Benchmark for rock-salt LaSb (Fm-3m)

Bulk modulus. Calculations give 55 GPa with r2SCAN, 49.52 GPa with PET-OMat-S (machine-learned potential), 57 GPa with r2SCAN+rVV10, 57.24 GPa with PBE+D4, 57.36 GPa with PBEsol, 46.82 GPa with PET-MAD-S 1.6 (machine-learned potential), 61 GPa with LDA, 56.43 GPa with r2SCAN+D4, 49.72 GPa with MACE-MPA-0 (machine-learned potential), 60 GPa with the RPA on the bulk modulus (on r2SCAN's orbitals) and 52.21 GPa with PBE. Experiment gives 71.5 GPa.

Formation energy. Calculations give -1.284 eV/atom with vdW-DF3-opt2, -1.534 eV/atom with r2SCAN, -1.38 eV/atom with the RPA on formation and cohesion (on PBEsol's orbitals), -1.523 eV/atom with HSE06, corrected for spin-orbit coupling, -1.258 eV/atom with LDA, -1.275 eV/atom with vdW-DF-cx, -1.255 eV/atom with PBEsol, -1.52 eV/atom with r2SCAN+rVV10, -1.365 eV/atom with LAK, -1.277 eV/atom with PBE, -1.242 eV/atom with revPBE+D3, -1.561 eV/atom with PBE0, -1.518 eV/atom with HSE06 and -1.287 eV/atom with rev-vdW-DF2. Measurements give -261.1 kJ/mol, or -1.353 eV/atom (formation enthalpy, 300 K, direct-reaction isoperibol calorimetry).

Lattice constant a. Calculations give 6.539 Å with SCAN, 6.558 Å with r2SCANh, 6.537 Å with optB88-vdW, 6.401 Å with LDA, 6.533 Å with HSE06, 6.587 Å with BEEF-vdW, 6.591 Å with rVV10, 6.473 Å with HSEsol, 6.439 Å with revPBE+D3, 6.546 Å with PBE, 6.563 Å with r2SCAN, 6.537 Å with PBE0, 6.726 Å with vdW-DF2 and 6.452 Å with PBEsol. Experiment gives 6.47 Å (rock-salt), 6.499 Å (NaCl type, single crystal, 298 K), 6.488 Å (NaCl type) and 6.49 Å (powder, X-ray diffraction).

Cohesive energy. Calculations give 4.77 eV/atom with r2SCAN, 5.03 eV/atom with r2SCAN+rVV10 and 4.74 eV/atom with PBE. In the lab it is 913 kJ/mol, or 4.73 eV per atom (heats of formation).